Simulation summary

When ordered In0.5Ga0.5As (space group #156) is calculated with DFT-PBE, the average volume per atom is 27 Å³ per atom. We ran DFT-PBE on ZrNbO4 (space group P21212) and found that its average volume per atom is 12 Å³ per atom. We ran PET-MAD-S 1.6 (machine-learned potential) on CoNi2Si6 (space group #71) (+2% uniaxial strain parallel to [010]) and found that its average volume per atom is 13 Å³ per atom. We ran DFT-PBEsol on Ti3PtSi4 (space group #6) and found that its average volume per atom is 14 Å³ per atom. We ran PET-OMat-S (machine-learned potential) on SnGeSi4 (space group #44) (-1.5% (001) biaxial strain) and found that its average volume per atom is 23 Å³ per atom. When RuCoPtSi6 (space group #44) (+0.5% (100) biaxial strain) is calculated with CHGNet 0.3.0 (machine-learned potential) (remark: doubtful: it relaxed to a cell whose proportions differ from the given one's by over 8%), the average volume per atom is 14 Å³ per atom. We ran CHGNet 0.3.0 (machine-learned potential) on Y2Re4SiGeC2 (space group Amm2) and found that its average volume per atom is 16 Å³ per atom. When WSnO4 (space group #52) (-1.2% (010) biaxial strain) is calculated with CHGNet 0.3.0 (machine-learned potential), the average volume per atom is 14 Å³ per atom. When unstrained WSnO4 (Pnna) is measured, the volume is 13.65 Å³/atom (diffraction). We ran DFT-PBEsol on FeCo2Ni (space group Pmm2) and found that its average volume per atom is 11 Å³ per atom. We ran r2SCAN+rVV10 on β-brass (ZnCu) and found that its average volume per atom is 12 Å³ per atom. Experimentally, ZnCu (Pm-3m) has a volume of 12.77 Å³/atom (diffraction). We ran rigid-ion Morse (force field) on MgZnSiO4 (space group Imma) (+1.6% biaxial strain in the (001) plane) and found that its average volume per atom is 10 Å³ per atom. We ran PET-OMat-S (machine-learned potential) on ordered Hg0.5Zn0.5Se (space group #156) and found that its average volume per atom is 27 Å³ per atom. When AlB5N6 (space group #146) is calculated with CHGNet 0.3.0 (machine-learned potential), the average volume per atom is 7 Å³ per atom. We ran DFT-PBEsol on MgZn5O6 (space group #156) and found that its average volume per atom is 12 Å³ per atom. We ran DFT-PBE on Ga2TeSe (space group Pbcm) and found that its average volume per atom is 26 Å³ per atom. When ordered Mg0.5Zn0.5O (space group #26) (-0.8% uniaxial strain parallel to [100]) is calculated with DFT-r2SCAN, the average volume per atom is 12 Å³ per atom.